{"compound": "Al", "method": "DFT-PBE", "volume per atom [Å^3/atom]": 16.6, "expt.": "volume 16.60 Å³/atom (diffraction)"}
{"compound": "monoclinic WMoPt₂", "space_group": "No. 6", "system": "+1.5% [001] uniaxial strain", "method": "PET-MAD-S 1.6 (machine-learned potential)", "volume per atom [Å^3/atom]": 15.4}
{"compound": "tetragonal Pd₅B", "space_group": "No. 139", "system": "-2.4% [110] uniaxial strain", "method": "DFT-PBE", "volume per atom [Å^3/atom]": 14.2}
{"compound": "trigonal Pb₆SeS₂Te₃", "space_group": "No. 157", "method": "DFT-PBEsol", "computed direct gap Eg,dir [eV]": 0.991}
{"compound": "VGe3", "space_group": "Pm-3n", "system": "+0.8% uniaxial strain along [111]", "method": "SCAN", "remark": "doubtful", "volume per atom [Å^3/atom]": 16.1}
{"compound": "GaBP2", "space_group": "P-4m2", "method": "GW (G0W0 from LDA)", "computed VBM–CBM gap [eV]": 1.31}
{"compound": "SbAl2PAs2", "space_group": "Cm", "method": "PET-MAD-S 1.6 (machine-learned potential)", "E_f [eV per atom]": -0.22}
{"compound": "layered LiNiO₂", "space_group": "No. 166", "system": "biaxially strained by -1.5% in the (0001) plane", "method": "DFT-PBE", "remark": "doubtful: the average over energy may be far from the value at the Fermi level itself, and can even change the other way", "density of states N(E) averaged over approximately EF ± 0.2 eV [states/eV per atom]": 0.619}
{"compound": "trigonal ScGeBi₃Se₇", "space_group": "No. 156", "method": "GLLB-SC", "CBM effective mass [mₑ]": 0.21}
{"compound": "tetragonal PbTiO₃", "space_group": "No. 99", "system": "biaxially strained by +2.4% in the (001) plane", "method": "DFT (LDA)", "a [Å]": 3.958, "cell parameter along the c axis [Å]": 3.909, "volumetric mass density [g/cm^3]": 8.220, "mean distance to the closest neighbouring atom [Å]": 2.023, "minimum first-shell coordination distance d_min of O [Å]": 1.800, "distance from oxygen to the furthest atom in its first coordination sphere [Å]": 1.990, "expt.": "unstrained PbTiO3 (P4mm): density 7.9 g/cm³ (single crystal); unstrained PbTiO3 (tetragonal perovskite, P4mm): a = 3.905 Å (293 K)"}
{"compound": "monoclinic Gd₂O₃", "system": "biaxially strained by -2.4% in the (001) plane", "method": "rigid-ion Morse (force field)", "strain energy Es [meV atom⁻¹]": 11.02, "average in-plane stress (σxx + σyy)/2 (tensile > 0) [GPa]": -5.262}
{"compound": "cubic LiV₂O₄", "space_group": "No. 227", "method": "DFT (r2SCAN)", "net magnetic moment μ [μB/atom]": 0.43}
{"compound": "AuGaSTe", "space_group": "Pm", "method": "DFT-PBE", "E_f [eV per atom]": -0.13}
{"compound": "monoclinic Ru₃IrO₈", "space_group": "No. 12", "method": "DFT-PBE", "remark": "doubtful: it includes the strain energy of another functional's geometry", "E_f [eV per atom]": -0.98}
{"compound": "orthorhombic FeSe", "space_group": "Cmme", "system": "+0.75% biaxial strain in the (001) plane", "method": "rVV10", "density of states N(E) averaged over approximately EF ± 0.4 eV [states/eV per atom]": 0.656, "max. atomic spin moment ms [μ_B]": 1.925, "strain energy Es [meV atom⁻¹]": 0.366, "average in-plane stress (σxx + σyy)/2 (tensile > 0) [GPa]": 0.474}
{"compound": "monoclinic GeSiO₄", "space_group": "No. 5", "method": "DFT-PBEsol", "volumetric mass density [g/cm^3]": 2.914, "mean distance to the closest neighbouring atom [Å]": 1.650, "a [Å]": 4.986, "unit-cell edge length b [Å]": 8.910, "cell parameter along the c axis [Å]": 8.454, "lattice angle β of the conventional cell [degrees]": 91.39}
{"compound": "MgCd2ZnO4", "space_group": "P3m1", "method": "SevenNet-0+D3(BJ) (machine-learned potential)", "remark": "without LO-TO splitting", "highest-frequency Γ mode without LO–TO splitting [cm-1]": 566}
{"compound": "tetragonal ZrTiS₄", "space_group": "No. 125", "system": "initialized in the P4/nbm phase", "method": "r2SCAN+rVV10", "volume per atom [Å^3/atom]": 19.6}
{"compound": "orthorhombic SrFeOTe", "space_group": "No. 63", "method": "DFT-PBEsol", "E_f [eV per atom]": -1.13}
{"compound": "GeCO4", "space_group": "P4/nbm", "system": "on the lattice of SnCO4", "method": "DFT-PBE", "mean distance to the closest neighbouring atom [Å]": 1.546, "mean Ge-site bond distance (CN = 8) [Å]": 2.242}
{"compound": "cubic LiBiHfSnO₆", "space_group": "No. 216", "system": "under 9 GPa", "method": "PET-OMat-S (machine-learned potential)", "volume per atom [Å^3/atom]": 12.9}
{"compound": "orthorhombic In₆P₅As", "space_group": "No. 21", "system": "biaxially strained by -2.4% in the (001) plane", "method": "DFT (LDA)", "strain energy Es [meV atom⁻¹]": 8.734, "average in-plane stress (σxx + σyy)/2 (tensile > 0) [GPa]": -2.358}
{"compound": "tetragonal CdCoO₂", "space_group": "No. 115", "system": "-0.5% [110] uniaxial strain", "method": "DFT-PBEsol", "max. atomic spin moment ms [μ_B]": 2.305, "strain energy Es [meV atom⁻¹]": 0.030, "longitudinal stress in uniaxial tension (+) or compression (−) [GPa]": -0.110}
{"compound": "PbSnO2", "space_group": "P4/nmm", "system": "-0.8% biaxial strain in the (001) plane", "method": "PBE+D3(BJ)", "strain energy Es [meV atom⁻¹]": 1.181, "average in-plane stress (σxx + σyy)/2 (tensile > 0) [GPa]": -1.116}